Simulation summary

baddeleyite (ZrO2), -1% uniaxial strain along [001] by rigid-ion Morse (force field) => average volume per atom 11.7 A^3/atom; vs observed: unstrained ZrO2 (P21/c): volume = 11.73 Å³/atom (298 K, diffraction)